Simulation summary

compound & space group & experimental value & theory & average volume per atom [Å³/atom] \\
\hline
YCuSn2 & P4/nmm, #129 & - & r2SCAN & 22.4 \\
Tl2Pb3NpSe6 & C2/m, #12 & - & r2SCAN+rVV10 & 29.6 \\
TaMnSi & P-62m & - & r2SCAN & 14.0 \\
Sc2TiAlO & P4/mmm, #123 & - & r2SCAN & 15.9 \\
LaGeI & P-3m1, #164 & - & r2SCAN+rVV10 & 32.4 \\
C28H26Mn2N4O10 & P-1, #2 & - & r2SCAN+rVV10 & 9.4 \\
Y2CuSi3 & P6/mmm, #191 & - & r2SCAN & 18.7 \\
Ca2SiO4 & C2/c, #15 & Ca2SiO4 (P21/c): volume = 12.37 Å³/atom (diffraction) & r2SCAN & 13.0 \\
ScOsB2 & Pnma & - & r2SCAN & 11.3 \\
C8H8FNO & Cc, #9 & volume = 10.22 Å³/atom (294 K, diffraction) & r2SCAN+rVV10 & 9.4 \\
AuHfN & I4/mmm & - & r2SCAN & 16.2 \\
B19 Mg0.5Cd0.5 & - & volume = 21.31 Å³/atom (diffraction) & r2SCAN & 20.9 \\
Y2O2S & Immm, #71 & - & r2SCAN & 19.4 \\
Na3La3PaS8 & R-3m, #166 & - & r2SCAN+rVV10 & 26.5 \\
C18H21N & P-1, #2 & - & r2SCAN+rVV10 & 8.2 \\
FrNiPdF5 & Imma, #74 & - & r2SCAN+U & 16.6 \\
YAl2Sn & P4/mmm, #123 & - & r2SCAN & 21.3 \\
Cs2Rb4ZnFeO5 & Cm, #8 & - & r2SCAN+U & 23.1 \\
CsAg2BrCl2 & P21/m & - & r2SCAN+rVV10 & 28.8 \\
NdScNpO6 & P-31c, #163 & - & r2SCAN & 14.6 \\
C11H10Cl2CuIN2S2 & P-1 & - & r2SCAN+rVV10 & 13.6 \\
CsCe2US8 & P-1, #2 & - & r2SCAN+rVV10 & 28.5 \\
Co3Pd & P6_3/mmc, #194 & - & r2SCAN & 11.9 \\
C13H10N4 & Cc, #9 & - & r2SCAN+rVV10 & 9.9 \\
Mg2RhIr & Fm-3m, #225 & - & r2SCAN & 14.8 \\
BaLaPt2Zn2 & P-3m1, #164 & - & r2SCAN & 24.3 \\
YRuGa2 & P2_1/m, #11 & - & r2SCAN & 18.0 \\
LaPd3Ga & Imma & - & r2SCAN & 20.1 \\
TiP4O12 & C2/c, #15 & - & r2SCAN & 12.4 \\
Ba2MgUTe5 & Cmc2_1, #36 & - & r2SCAN+rVV10 & 36.1 \\
SrPdP & I4_1md, #109 & - & r2SCAN & 21.7 \\
KCo2S2 & I4/mmm, #139 & - & r2SCAN & 18.4 \\